Computed values

GGA-PBE gives orthorhombic GaInTe2 (I222) (biaxial ε_∥ = -4.5%, (001) plane) a volume of 29.9 Å³/atom.
PET-OMAD-S+D3(BJ) (machine-learned potential) predicts that rhombohedral ZnMg6O7 (R-3m) (biaxial ε_∥ = -0.5%, (11-20) plane) has a volume of 9.1 Å³/atom.
MACE-MPA-0 (machine-learned potential) gives rutile-type nickel(II) fluoride a volume of 11.3 Å³/atom. As measured, it has a volume of 11.11 Å³/atom (diffraction).
PET-MAD-S 1.6 (machine-learned potential) gives cubic Al3ScN4 (Pm-3m) a volume of 9.1 Å³/atom.
rev-vdW-DF2 predicts that tetragonal mercurous bromide (HgBr) (I4/mmm) has a volume of 30.6 Å³/atom. Experimentally, it has a volume of 30.00 Å³/atom (diffraction).
PET-OMat-S (machine-learned potential) gives orthorhombic SnNiCu2 (Amm2) a volume of 13.8 Å³/atom. In experiments on SnNiCu2 (Fm-3m), the volume is 13.26 Å³/atom (diffraction).
GGA-PBE gives La2CdPb (Amm2) a volume of 33.2 Å³/atom.
GGA-PBEsol predicts that orthorhombic ZrSi3O8 (C222) has a volume of 10.0 Å³/atom.
PBE+D3(BJ) predicts that trigonal MoTaS2Se2 (P3m1) has a volume of 19.2 Å³/atom.
GGA-PBEsol predicts that monoclinic Pt4S3Se3Te2 (Pm) (-0.8% axial strain in the [010] direction) has a volume of 20.5 Å³/atom.
GGA-PBE gives anatase-type zirconium dioxide (-0.5% axial strain in the [001] direction) a volume of 14.6 Å³/atom. As measured, unstrained ZrO2 (P21/c) has a volume of 11.73 Å³/atom (298 K, diffraction).
r²SCAN gives Pd3Au3Sn2 (Pmm2) (at 12 GPa) a volume of 16.2 Å³/atom.
PBE+D3(BJ) predicts that hexagonal Al2SeS (P-6m2) has a volume of 22.9 Å³/atom.
vdW-DF2 gives monoclinic mercury(I) sulfate (Hg2SO4) (P2/c) (biaxial ε_∥ = -3%, (001) plane) a volume of 17.7 Å³/atom. Experiment gives unstrained Hg2SO4 (P2/c) a volume of 16.59 Å³/atom (295 K, diffraction).
GGA-PBEsol gives tetragonal Fe2Sr3O5Br2 (I4/mmm) a volume of 16.2 Å³/atom. Measurements on it find a volume of 16.56 Å³/atom (diffraction).
PET-OMat-S (machine-learned potential) predicts that trigonal ZnBeSe2 (P3m1) has a volume of 20.4 Å³/atom.
r²SCAN gives hexagonal Ga2InP3 (P6_3mc) a volume of 22.0 Å³/atom.
PET-OMAD-S (machine-learned potential) predicts that monoclinic TaAl2PO8 (P2) has a volume of 9.0 Å³/atom.
GGA-PBE gives rhombohedral NbTi7C4 (R3m) (biaxial ε_∥ = -1.2%, (10-10) plane) a volume of 13.3 Å³/atom.
AM05 predicts that Pd (Fm-3m) has a volume of 14.5 Å³/atom. When Pd (Fm-3m) is measured, the volume is 14.75 Å³/atom (diffraction).
GGA-PBEsol predicts that tetragonal Ni12Fe3Mn (P4/mmm) has a volume of 10.7 Å³/atom.
r²SCAN predicts that otavite (CdCO3) (R-3c) (-1.5% biaxial strain in the (10-10) plane) has a volume of 11.4 Å³/atom. As measured, unstrained CdCO3 (R-3c) has a volume of 11.39 Å³/atom (diffraction).
PBE+D3(BJ) predicts that demicheleite-(Cl) (bismuth sulfochloride) (+1.5% axial strain in the [001] direction) has a volume of 25.4 Å³/atom. When unstrained BiSCl (Pnma) is measured, the volume is 25.79 Å³/atom (diffraction).
DFT-LDA gives tetragonal NiSi3P4 (I-42m) (+1.5% axial strain in the [110] direction) a volume of 17.2 Å³/atom. When unstrained NiSi3P4 (I-42m) is measured, the volume is 17.22 Å³/atom (diffraction).